According to PBEsol, hexagonal C3V2W (space group P63/mmc, #194) has an atomic volume of 9.4 Å³/atom.
According to HSE06, HgCdO2 (space group R-3m) has an atomic volume of 16.6 Å³/atom. Experimentally, HgCdO2 (C2/m) has a volume of 15.04 Å³/atom (diffraction).
According to r²SCAN+rVV10, trigonal CdN4W2Zn (space group P-3m1, #164) has an atomic volume of 10.5 Å³/atom.
According to r²SCAN, tetragonal Ca2V2O7 (calcium pyrovanadate) (space group P41212, #92) has an atomic volume of 13.6 Å³/atom.
According to r²SCAN, LiCa2NiN2 (space group P-4m2) has an atomic volume of 14.8 Å³/atom.
At the r²SCAN level, rhombohedral B2O6SbSc (space group R-3, #148) shows an atomic volume of 11.1 Å³/atom.
At the r²SCAN level, orthorhombic HN4NiSc4 (space group Immm, #71) shows an atomic volume of 10.5 Å³/atom.
At the r²SCAN+D4 level, Ga4V2O11 (space group R32) shows an atomic volume of 11.4 Å³/atom.
According to r²SCAN+U, monoclinic CuNa2O4Ti (space group C2/c, #15) has an atomic volume of 10.6 Å³/atom.
According to r²SCAN, cubic C33Si31 (space group P-43m, #215) has an atomic volume of 10.2 Å³/atom.
At the r²SCANh level, monoclinic O4SbTa (space group C2/c, #15) shows an atomic volume of 13.2 Å³/atom. As measured, O4SbTa (Pnna) has a volume of 13.37 Å³/atom (diffraction).
According to r²SCAN, tetragonal LiOSbTh (space group P4/nmm, #129) has an atomic volume of 20.1 Å³/atom.